First-principles data

[DFT-r2SCAN] Pt3Cu7 (C2/m): E_f = -0.16 eV atom⁻¹
[the study of doping limits (r2SCAN, against HSE06's band edges)] Ca1 Ge2 O7 Zr1 (C2): EC − EF at the n-type doping limit = 1.50 eV, p-type Fermi level limit above Ev = 1.96 eV
[DFT-HSE06] Mg2HgTe3 (Cc): E_f = -0.78 eV atom⁻¹
[DFT-r2SCAN] O6 Sn1 Ti2(010) slab (Pnnm): γ_surf = 1.14 J m-2
[r2SCAN+rVV10] Ni1 Sr3 Zn2 (Pnma): ρ_calc = 4.27 g/cm^3, E_hull (compound itself excluded from the hull) = 36 meV per atom, cohesive energy = 2.47 eV atom⁻¹, density of states at the Fermi level = 0.71 per eV per atom
[r2SCAN+rVV10] Mg3 O6 W1 (R3): ρ_calc = 5.62 g/cm^3, E_hull (compound itself excluded from the hull) = 23 meV per atom, cohesive energy = 5.90 eV atom⁻¹
[DFT-HSE06] Sb2Se3 (P21/c): calculated Eg^dir = 1.62 eV, calculated fundamental gap including spin–orbit effects = 1.41 eV [observed: Sb2Se3 (phase not stated): smallest direct gap 1.17 eV (polycrystal, stoichiometric), band gap 1.2 eV (direct, approximate)]
[DFT (LDA)] Ga1 N2 Y3(10-11) slab (P6_3/mmc): γ_surf = 1.38 J m-2
[DFT-r2SCAN] C16 O48 Re1 Ti7(-111) slab (P-1) (remark: perhaps lowered by a distortion): γ_surf = 0.67 J m-2
[DFT-r2SCAN] 4H-silver(10-10) slab (P6_3/mmc): γ_surf = 0.96 J m-2 [observed: Ag (Fm-3m): mean surface energy 1.14 J/m²]
[DFT-HSE06] GdMnO3 (Pnma): calculated Eg^dir = 1.80 eV, calculated fundamental gap including spin–orbit effects = 1.80 eV [observed: band gap 1.2 eV (UV-visible absorption)]
[r2SCAN+rVV10] bismuth metasilicate (Cmc2_1): equilibrium crystal shape (ECS) flatness = 1.05, ⟨γ⟩_Wulff = 1.01 J m-2